Simulation summary

AlGeSe3 (R-3); HSE06+D3; calculated VBM–CBM gap: 2.23 eV
triclinic In2SiO5 (P-1); r2SCAN; heat of formation: -2.27 eV/atom
Sc4Co4Ge7 (I4/mmm); r2SCAN; calculated VBM–CBM gap: 0.00 eV
orthorhombic Ag2ZnSiSe4 (I222); r2SCAN+rVV10; crystal density: 5.70 g cm⁻³; E_compound − E_competing phases: 31 meV per atom; cohesive energy (E_coh): 3.38 eV/atom
orthorhombic Ge2AsTe3(112) slab (Immm); r2SCAN+rVV10 (remark: perhaps lowered by a distortion); γ_surf: 0.17 J/m2
rhombohedral NiMn2TiO6 (R3); r2SCAN+U; calculated lowest direct bandgap: 1.10 eV
orthorhombic triiron boride (Pnma); r2SCAN; highest magnetic moment on any atom: 2.67 μB; magnetization: 2.10 T; magnitude of the spin polarisation P at the Fermi energy: 22 %; E(lowest non-FM order) − E(FM): 220 meV per magnetic atom [measured: Fe3B (phase not stated): saturation magnetisation 1.558 T (293 K)]
monoclinic lanthanum tantalate (C2/c); HSE06, of the electrons alone, at long wavelengths; birefringence δ: 0.096; refractive index (RI): 2.017
monoclinic MnFe4PSe4 (P2/c); r2SCAN; highest magnetic moment on any atom: 3.75 μB; magnetization: 0.00 T; E(lowest non-FM order) − E(FM): -360.7 meV per magnetic atom
monoclinic TlCu12In6Al5S24 (C2); r2SCANh; calculated E_g^SOC: 1.49 eV; crystal density: 4.41 g cm⁻³; E_compound − E_competing phases: 7 meV per atom
cubic PaFe4P12 (Im-3); r2SCAN; highest magnetic moment on any atom: 0.77 μB; magnetization: 0.05 T; E(lowest non-FM order) − E(FM): 5 meV per magnetic atom
orthorhombic LiAl7As6S2 (Pmc2_1); evGW0; calculated VBM–CBM gap: 3.04 eV
monoclinic Li4NiHfO6 (C2); r2SCAN; bulk modulus K: 123 GPa
Pt5Cd3 (I4/mmm); r2SCAN; cell volume per atom: 16.5 A^3/atom
hexagonal HgHf2Zr2N3(10-10) slab (P6_3/mmc); r2SCAN; work function Φ: 3.32 eV
rhombohedral tungsten diboride (R-3m); r2SCAN; cell volume per atom: 9.5 A^3/atom [measured: WB2 (P6/mmm): volume 8.03 Å³/atom (diffraction)]